When a 2D sheet of MnBi₂S₄ is calculated with DFT (PBEsol), the net magnetic moment μ is 0.7 μB per atom. We ran BLYP on La3Sc [Imm2] (-1.2% uniaxial strain along [010]) and found that its Fermi-surface average of v_F is 1.916 10⁵ m/s, its E_strained − E_unstrained is 0.923 meV/atom and its applied uniaxial stress (σ > 0 for tension) is -0.605 GPa. We ran vdW-DF-cx on Zn₂Cd₃Sn₃O₈ [#99] (at p = 4 GPa) and found that its density of states N(E) averaged over approximately E_F ± 0.4 eV is 0.215 states/eV per atom. When B1 tantalum carbide (under biaxial strain of +1.5% in the (110) plane) is calculated with DFT (PBEsol), the crystal density is 14.36 g/cm³, the ⟨d_NN⟩ is 2.226 angstrom, the shortest Ta–neighbor distance in the first coordination shell is 2.226 angstrom, the longest Ta–X distance (X = first-shell neighbor) is 2.253 angstrom and the strain perpendicular to the (110) plane is -1.008 %. When unstrained TaC (Fm-3m) is measured, the density is 14.7 g/cm³ (listed as bulk density). We ran HSE06@PBE on a 2D sheet of SnSSe (uniaxial ΔL/L_0 = -1.5% along the in-plane direction orthogonal to a shortest lattice vector) (remark: doubtful) and found that its E_vac − E_VBM is 6.8 eV. When KIn₂CSb [#99] is calculated with DFT (r2SCAN), the crystal density is 4.733 g/cm³, the ⟨d_NN⟩ is 2.590 angstrom, the a-axis lattice constant is 4.604 angstrom, the cell parameter along the c axis is 6.663 angstrom and the mean bond length between the Sb site and its 4 nearest neighbours is 2.952 angstrom. When TiO2 [Fd-3m] is calculated with GLLB-SC, the theoretical E_gap is 5.7 eV. When TiO2 (anatase, I41/amd) is measured, the band gap is 3.2 eV (bulk value). When HfMo₂Si₂ [#139] is calculated with DFT (r2SCAN), the density of states N(E) averaged over approximately E_F ± 0.2 eV is 0.900 states/eV per atom. When MgCd2Zn2S5 [R3m] (at 4 GPa) is calculated with HSE06+D3(BJ)-ATM, the theoretical lowest direct band-gap energy E_dir is 2.770 eV. When Er2Co12P7 [P-6] is calculated with DFT (PBE) (remark: 4f levels left out), the theoretical lowest unoccupied minus highest occupied band energy on the Brillouin-zone sampling grid (can exceed the band gap, 0 if smaller than 0.1 eV) is 0.00 eV. We ran DFT (PBEsol) on BaCaF₄ [#166] and found that its E_f is -3.9 eV/atom. When CrMnV₂O₈ [#12] (under biaxial strain of +0.5% in the (001) plane) is calculated with MACE-MPA-0 (machine-learned potential), the E_strained − E_unstrained is 0.371 meV/atom and the average in-plane stress (σ_xx + σ_yy)/2 (tensile > 0) is 0.928 GPa. When InGaO₃ [#221] is calculated with vdW-DF-C09 (remark: doubtful: it includes the strain energy of another functional's geometry), the E_f is -1.3 eV/atom. We ran rev-vdW-DF2 on ReMoS₂Se₂ [#160] and found that its density of states N(E) averaged over approximately E_F ± 0.2 eV is 0.513 states/eV per atom. We ran DFT (PBE) on AuIn₂ [#160] (-1.5% strain applied along the [0001] axis) and found that its average volume per atom is 25 Å3/atom. Experimentally, unstrained AuIn2 (Fm-3m) has a volume of 22.91 Å³/atom (diffraction). We ran DFT (PBE) on Ni₂GaAs [#31] and found that its density of states N(E) averaged over approximately E_F ± 0.2 eV is 0.392 states/eV per atom.